First-principles data

According to DFT-LDA, GeSnSe4 in P-3m1 (remark: doubtful) has a DOS within ~0.2 eV of E_F of 0.233 states/eV per atom.
According to r2SCAN meta-GGA, HgRuP2 in R3m, rhombohedral (at 3 GPa) has a DOS within ~0.2 eV of E_F of 0.719 states/eV per atom and an average Fermi velocity of 4.100 10⁵ m/s.
At the r2SCAN+rVV10 level, Zr2TiTaSi4 in Pmm2, orthorhombic shows a DOS within ~0.2 eV of E_F of 0.413 states/eV per atom.
At the MS2 level, Nb shows a DOS within ~0.2 eV of E_F of 1.496 states/eV per atom and an average Fermi velocity of 5.679 10⁵ m/s.
At the vdW-DF-cx level, CdSnHg2Se4 in Pmmm, orthorhombic (biaxially strained by -4.5% in the (001) plane) (remark: doubtful: the k-mesh, or the interpolation on it, may be too coarse) shows a DOS within ~0.2 eV of E_F of 0.193 states/eV per atom.
According to GGA-PBEsol, PdAu in R-3m, rhombohedral (biaxially strained by -0.5% in the (0001) plane) has a DOS within ~0.2 eV of E_F of 0.639 states/eV per atom, an average Fermi velocity of 5.273 10⁵ m/s, an E_strain of 0.681 meV/atom and a mean biaxial stress (tension positive) of -1.438 GPa.
At the rSCAN level, LaSbRu2O6 in R3, rhombohedral shows a DOS within ~0.2 eV of E_F of 0.627 states/eV per atom.
At the GGA-PBEsol level, Ta3Ni2Al4 in C222, orthorhombic shows a DOS within ~0.2 eV of E_F of 0.818 states/eV per atom.
According to GGA-PBE, a free-standing 2D crystal of NbSnSe4 has a DOS within ~0.2 eV of E_F of 0.489 states/eV per atom.
At the RPBE level, Ti3PtSi4 in Pm, monoclinic shows a DOS within ~0.2 eV of E_F of 0.618 states/eV per atom.
According to r2SCAN meta-GGA, Nb4AsP3 in C2, monoclinic (+3% shear, axes [001] and [010]) (remark: doubtful) has a DOS within ~0.2 eV of E_F of 0.098 states/eV per atom.
According to PBE+D3(BJ), BiSbGa2Te6 in Pm, monoclinic (uniaxial [010] strain of -0.75%) has a DOS within ~0.2 eV of E_F of 0.364 states/eV per atom, an E_strain of 0.265 meV/atom and a σ_uniaxial (tensile > 0) of -0.415 GPa.
At the GGA-PBE level, Nb4P2O in P-6m2, hexagonal shows a DOS within ~0.2 eV of E_F of 0.471 states/eV per atom.
According to GGA-PBEsol, In2BAs3 in P3m1, trigonal (uniaxial [0001] strain of +0.5%) has a DOS within ~0.2 eV of E_F of 0.068 states/eV per atom, an E_strain of 0.206 meV/atom and a σ_uniaxial (tensile > 0) of 0.666 GPa.
According to revTPSS, Ge7C in P3m1, trigonal (biaxially strained by -0.8% in the (0001) plane) (remark: doubtful: the k-mesh, or the interpolation on it, may be too coarse) has a DOS within ~0.2 eV of E_F of 0.097 states/eV per atom.
According to r2SCAN meta-GGA, Si2AlMo2N5 in R3m, rhombohedral has a DOS within ~0.2 eV of E_F of 0.196 states/eV per atom.
According to DFT-LDA, SrRuO3 in I4/mcm (+1% uniaxial strain along [110]) has a DOS within ~0.2 eV of E_F of 0.692 states/eV per atom, a near-E_F spin polarization of -14.99 % and a max. atomic spin moment m_s of 0.958 Bohr magnetons. Measurements on unstrained SrRuO3 (Pnma) find an ordered moment of 1.4 μB (for Ru, neutron powder diffraction).
At the rev-vdW-DF2 level, WHfS3Se in P3m1, trigonal (in the unit cell of WTiS3Se) shows a DOS within ~0.2 eV of E_F of 0.233 states/eV per atom.
At the GGA-PBEsol level, Nb3V3GaGe in R3 shows a DOS within ~0.2 eV of E_F of 1.567 states/eV per atom.
At the GGA-PBEsol level, FeCo2 in C2/m, monoclinic (uniaxial [001] strain of +0.75%) shows a DOS within ~0.2 eV of E_F of 0.943 states/eV per atom, a near-E_F spin polarization of -51.41 %, a max. atomic spin moment m_s of 2.457 Bohr magnetons, an E_strain of 0.515 meV/atom and a σ_uniaxial (tensile > 0) of 1.905 GPa.
According to DFT-LDA, Sc2Ta2Al3 in P6/mmm, hexagonal (+1% (0001) biaxial strain, out-of-plane dimension fixed) has a DOS within ~0.2 eV of E_F of 0.598 states/eV per atom.
At the GGA-PBEsol level, Ca2BiNbO6 in P4/mmm, tetragonal (remark: doubtful) shows a DOS within ~0.2 eV of E_F of 0.146 states/eV per atom.
According to GGA-PBE, KTiPCl in R3m, rhombohedral (in the unit cell of KTiPBr) has a DOS within ~0.2 eV of E_F of 0.515 states/eV per atom, an average Fermi velocity of 0.884 10⁵ m/s, a near-E_F spin polarization of 97.99 % and a max. atomic spin moment m_s of 0.777 Bohr magnetons.
At the rev-vdW-DF2 level, CdI2-type FeBr2 (uniaxial [11-20] strain of +1%) shows a DOS within ~0.2 eV of E_F of 0.959 states/eV per atom, an average Fermi velocity of 1.204 10⁵ m/s, a near-E_F spin polarization of -100 %, a max. atomic spin moment m_s of 3.453 Bohr magnetons, an E_strain of 0.435 meV/atom and a σ_uniaxial (tensile > 0) of 0.559 GPa. Measurements on unstrained FeBr2 (P-3m1) find an ordered moment of 3.9 μB (for Fe).
According to GGA-PBE, Mo3RuNi2Si3 in P3m1 (+1% biaxial strain in the (0001) plane, other dimensions held) has a DOS within ~0.2 eV of E_F of 0.300 states/eV per atom, an E_strain of 3.790 meV/atom and a mean biaxial stress (tension positive) of 4.196 GPa.
At the GGA-PBEsol level, In2GaP2Sb in I4mm, tetragonal (in the unit cell of In2GaAs2Sb) shows a DOS within ~0.2 eV of E_F of 0.602 states/eV per atom.
According to MS2, nickeline (NiAs) in P63/mmc, hexagonal has a DOS within ~0.2 eV of E_F of 0.460 states/eV per atom.
At the r2SCAN meta-GGA level, SnCuPF in P4/mmm, tetragonal shows a DOS within ~0.2 eV of E_F of 0.129 states/eV per atom.
At the WC level, Pd shows a DOS within ~0.2 eV of E_F of 2.128 states/eV per atom and an average Fermi velocity of 2.973 10⁵ m/s.
According to r2SCAN meta-GGA, Hf2TaNbN4 in P-6m2, hexagonal has a DOS within ~0.2 eV of E_F of 0.338 states/eV per atom.
According to LDA+SOC, MoP in P-6m2 (-0.8% uniaxial strain along [11-20]) has a DOS within ~0.2 eV of E_F of 0.403 states/eV per atom and an average Fermi velocity of 6.022 10⁵ m/s.
According to DFT-LDA, HfZr3CN3 in P3m1, trigonal (+0.75% shear, axes [1-100] and [0001]) has a DOS within ~0.2 eV of E_F of 0.270 states/eV per atom.